DFT results

Within rigid-ion Morse (force field), CaBa3O4 in Pm-3m is found to have a speed of sound (longitudinal, polycrystalline) of 4.364 km s⁻¹, an aggregate shear-wave velocity VS of 2.424 km s⁻¹ and a Debye temperature derived from elastic moduli of 299.9 K.

ZnPtMg in F-43m was studied in SevenNet-l3i5 (machine-learned potential), where its speed of sound (longitudinal, polycrystalline) equals 3.642 km s⁻¹, its aggregate shear-wave velocity VS equals 1.172 km s⁻¹ and its Debye temperature derived from elastic moduli equals 148.6 K.

RhAl2 in Fm-3m was studied in MACE-MPA-0 (machine-learned potential), where its speed of sound (longitudinal, polycrystalline) equals 5.720 km s⁻¹, its aggregate shear-wave velocity VS equals 2.709 km s⁻¹ and its Debye temperature derived from elastic moduli equals 354.0 K.

Within PET-OMat-S (machine-learned potential), Al2Hf6N in Fm-3m is found to have a speed of sound (longitudinal, polycrystalline) of 4.279 km s⁻¹, an aggregate shear-wave velocity VS of 2.220 km s⁻¹ and a Debye temperature derived from elastic moduli of 279.1 K.

Within DFT-PBEsol, Al4SrBaS4Se4 in C222 is found to have a speed of sound (longitudinal, polycrystalline) of 4.183 km s⁻¹, an aggregate shear-wave velocity VS of 2.388 km s⁻¹ and a Debye temperature derived from elastic moduli of 268.1 K.

SnSi4Ge4C in Cm was studied in MACE-MPA-0 (machine-learned potential), where its speed of sound (longitudinal, polycrystalline) equals 5.011 km s⁻¹, its aggregate shear-wave velocity VS equals 2.646 km s⁻¹ and its Debye temperature derived from elastic moduli equals 322.6 K.

Fe2Cs2I5Br in Cm was studied in DFT-r2SCAN, where its speed of sound (longitudinal, polycrystalline) equals 1.835 km s⁻¹, its aggregate shear-wave velocity VS equals 0.992 km s⁻¹ and its Debye temperature derived from elastic moduli equals 93.97 K.

Within DFT-PBEsol, FeSeS in P213 is found to have a speed of sound (longitudinal, polycrystalline) of 7.112 km s⁻¹, an aggregate shear-wave velocity VS of 4.426 km s⁻¹ and a Debye temperature derived from elastic moduli of 603.8 K.

PtRuP in F-43m was studied in PET-MAD-S 1.6 (machine-learned potential), where its speed of sound (longitudinal, polycrystalline) equals 5.404 km s⁻¹, its aggregate shear-wave velocity VS equals 2.730 km s⁻¹ and its Debye temperature derived from elastic moduli equals 373.5 K.

PdCs2H6 in Fm-3m was studied in DFT-HSE06, where its speed of sound (longitudinal, polycrystalline) equals 2.401 km s⁻¹, its aggregate shear-wave velocity VS equals 1.269 km s⁻¹ and its Debye temperature derived from elastic moduli equals 154.2 K.

Li2AgAsSe2S2 in Fmm2 was studied in DFT-r2SCAN, where its speed of sound (longitudinal, polycrystalline) equals 3.705 km s⁻¹, its aggregate shear-wave velocity VS equals 1.809 km s⁻¹ and its Debye temperature derived from elastic moduli equals 214.2 K.

Within DFT-PBEsol, CrCo3 in I4/mmm (remark: doubtful) is found to have a speed of sound (longitudinal, polycrystalline) of 6.842 km s⁻¹, an aggregate shear-wave velocity VS of 4.022 km s⁻¹ and a Debye temperature derived from elastic moduli of 610.8 K.

Within DFT-PBEsol, NaLiScSbS4 in P2/m is found to have a speed of sound (longitudinal, polycrystalline) of 5.298 km s⁻¹, an aggregate shear-wave velocity VS of 3.103 km s⁻¹ and a Debye temperature derived from elastic moduli of 378.7 K.

FeRh2Ti in C2/m was studied in DFT-PBEsol, where its speed of sound (longitudinal, polycrystalline) equals 5.836 km s⁻¹, its aggregate shear-wave velocity VS equals 3.151 km s⁻¹ and its Debye temperature derived from elastic moduli equals 443.0 K.

Within PET-OMat-S (machine-learned potential), AlFeCrW in F-43m is found to have a speed of sound (longitudinal, polycrystalline) of 5.913 km s⁻¹, an aggregate shear-wave velocity VS of 3.264 km s⁻¹ and a Debye temperature derived from elastic moduli of 460.4 K.

Within PET-OMAD-S (machine-learned potential), ZnAgScY in F-43m is found to have a speed of sound (longitudinal, polycrystalline) of 4.197 km s⁻¹, an aggregate shear-wave velocity VS of 2.085 km s⁻¹ and a Debye temperature derived from elastic moduli of 254.0 K.

Within DFT-PBEsol, SnGa3IrScY2Ge in Pm is found to have a speed of sound (longitudinal, polycrystalline) of 4.780 km s⁻¹, an aggregate shear-wave velocity VS of 2.797 km s⁻¹ and a Debye temperature derived from elastic moduli of 343.6 K.

Within DFT-r2SCAN, Cu3NiCo3 in Imm2 is found to have a speed of sound (longitudinal, polycrystalline) of 5.647 km s⁻¹, an aggregate shear-wave velocity VS of 2.903 km s⁻¹ and a Debye temperature derived from elastic moduli of 434.8 K.

Within DFT-PBEsol, GaAl3Zn2Se4S4 in P222 is found to have a speed of sound (longitudinal, polycrystalline) of 4.817 km s⁻¹, an aggregate shear-wave velocity VS of 2.735 km s⁻¹ and a Debye temperature derived from elastic moduli of 324.5 K.

Within DFT-HSE06, Ag2Li4NaKI8 in Cm is found to have a speed of sound (longitudinal, polycrystalline) of 2.297 km s⁻¹, an aggregate shear-wave velocity VS of 0.954 km s⁻¹ and a Debye temperature derived from elastic moduli of 95.65 K.

SnO2 in Fd-3m was studied in DFT-PBEsol, where its speed of sound (longitudinal, polycrystalline) equals 5.374 km s⁻¹, its aggregate shear-wave velocity VS equals 3.122 km s⁻¹ and its Debye temperature derived from elastic moduli equals 418.8 K. As measured, SnO2 (P42/mnm) has a longitudinal speed of sound of 6.91 km/s (polycrystal, ultrasonic). As measured, SnO2 (cassiterite, P42/mnm) has a transverse speed of sound of 3.4 km/s. As measured, SnO2 (rutile, P42/mnm) has a Debye temperature of 563 K.

Within PET-MAD-S 1.6 (machine-learned potential), IrKCs2F6 in Fm-3m is found to have a speed of sound (longitudinal, polycrystalline) of 3.459 km s⁻¹, an aggregate shear-wave velocity VS of 1.939 km s⁻¹ and a Debye temperature derived from elastic moduli of 241.4 K.

Ni3Pd in R-3m was studied in DFT-r2SCAN, where its speed of sound (longitudinal, polycrystalline) equals 5.678 km s⁻¹, its aggregate shear-wave velocity VS equals 2.962 km s⁻¹ and its Debye temperature derived from elastic moduli equals 432.9 K.

SnGeSi7C3 in Cm was studied in PET-OMat-S (machine-learned potential), where its speed of sound (longitudinal, polycrystalline) equals 7.073 km s⁻¹, its aggregate shear-wave velocity VS equals 4.023 km s⁻¹ and its Debye temperature derived from elastic moduli equals 529.0 K.

Within PET-OMat-S (machine-learned potential), In2AlGa5Sb2As6 in Fmm2 is found to have a speed of sound (longitudinal, polycrystalline) of 4.291 km s⁻¹, an aggregate shear-wave velocity VS of 2.456 km s⁻¹ and a Debye temperature derived from elastic moduli of 271.6 K.

Ti6CuRhPt4 in I4/mmm was studied in DFT-PBEsol, where its speed of sound (longitudinal, polycrystalline) equals 5.125 km s⁻¹, its aggregate shear-wave velocity VS equals 2.582 km s⁻¹ and its Debye temperature derived from elastic moduli equals 352.2 K.

Within DFT-PBEsol, Sr4Li4As3P in Pm is found to have a speed of sound (longitudinal, polycrystalline) of 4.607 km s⁻¹, an aggregate shear-wave velocity VS of 2.793 km s⁻¹ and a Debye temperature derived from elastic moduli of 327.1 K.

AgPd4Sn in R3 was studied in DFT-PBEsol, where its speed of sound (longitudinal, polycrystalline) equals 4.526 km s⁻¹, its aggregate shear-wave velocity VS equals 2.063 km s⁻¹ and its Debye temperature derived from elastic moduli equals 276.8 K.

Within DFT-PBEsol, WS3 in Pm-3m is found to have a speed of sound (longitudinal, polycrystalline) of 5.872 km s⁻¹, an aggregate shear-wave velocity VS of 3.049 km s⁻¹ and a Debye temperature derived from elastic moduli of 347.6 K.

CoAl3 in P-3m1 was studied in DFT-PBEsol, where its speed of sound (longitudinal, polycrystalline) equals 6.385 km s⁻¹, its aggregate shear-wave velocity VS equals 3.230 km s⁻¹ and its Debye temperature derived from elastic moduli equals 447.4 K.

Within PET-OMat-S+D3(BJ) (machine-learned potential), Ga4AlN3As2 in P1 is found to have a speed of sound (longitudinal, polycrystalline) of 6.165 km s⁻¹, an aggregate shear-wave velocity VS of 3.597 km s⁻¹ and a Debye temperature derived from elastic moduli of 480.7 K.

Ta2TiSe4 in C2/m was studied in DFT-PBEsol, where its speed of sound (longitudinal, polycrystalline) equals 4.365 km s⁻¹, its aggregate shear-wave velocity VS equals 2.493 km s⁻¹ and its Debye temperature derived from elastic moduli equals 308.7 K.